| compound | symmetry | case | theory | remark | highest zone-center phonon frequency [cm⁻¹] | measured |
|---|---|---|---|---|---|---|
| CaLiSb | P4/nmm, No. 129 | biaxially strained by +1% in the (001) plane | PET-OMat-S+D3(BJ) (machine-learned potential) | without LO-TO splitting | 393 | - |
| ordered Cd0.25Zn0.75O | Cm, No. 8 | - | MACE-MPA-0 (machine-learned potential) | without LO-TO splitting | 530 | - |
| rock-salt cesium chloride | Fm-3m, No. 225 | +1% strain applied along the [110] axis | PBEsol | without LO-TO splitting | 98 | CsCl (Pm-3m): highest zone-centre phonon 101 cm⁻¹ (film, far-infrared transmission) |
| ordered Hf0.5Zr0.5WRe | Imm2, No. 44 | - | SevenNet-0 (machine-learned potential) | without LO-TO splitting | 174 | - |
| NbO6Sr2Zr | P4/mmm, No. 123 | - | MACE-MPA-0 (machine-learned potential) | without LO-TO splitting | 653 | - |
| PbCdI4 | P4/mmm | - | PBE | without LO-TO splitting | 101 | - |
| Pb3SeTe2 | P-3m1 | - | MACE-MPA-0 (machine-learned potential) | without LO-TO splitting | 154 | - |
| Al6HfO12Sr | C2, No. 5 | - | SevenNet-l3i5+D3(BJ) (machine-learned potential) | without LO-TO splitting | 1000 | - |
| C7Sn | P-43m, No. 215 | - | PET-OMAD-S (machine-learned potential) | without LO-TO splitting | 1132 | - |
| Sb2Te3 (antimony telluride) | R-3m, No. 166 | - | r2SCAN+rVV10 | without LO-TO splitting | 173 | highest zone-centre phonon 165.3 cm⁻¹ (rhombohedral layered tetradymite type, single crystal, 300 K, Raman spectroscopy) |
| zinc-blende AlAs | F-43m | -4.5% biaxial strain in the (001) plane | PBE | without LO-TO splitting | 371 | unstrained AlAs (zinc blende, F-43m): highest zone-centre phonon 363 cm⁻¹ (Raman) |
| Cs4BiNbI12 | R-3m | - | PET-OMat-S (machine-learned potential) | without LO-TO splitting | 186 | - |
| ordered HgSe0.25Te0.75 | P-43m, No. 215 | -2.4% strain applied along the [111] axis | SevenNet-0+D3(BJ) (machine-learned potential) | without LO-TO splitting | 161 | - |
| TaNbC2 | R-3m | +3% biaxial strain in the (0001) plane, other dimensions held | PET-MAD-S 1.6 (machine-learned potential) | without LO-TO splitting | 603 | - |
| ordered HfGe0.5Si0.5O4 | I-4, No. 82 | - | MACE-MPA-0 (machine-learned potential) | without LO-TO splitting | 805 | - |
| Hg2S3Sn | P-3m1, No. 164 | at the lattice parameters of Cd2SnS3 | PET-OMat-S (machine-learned potential) | without LO-TO splitting | 192 | - |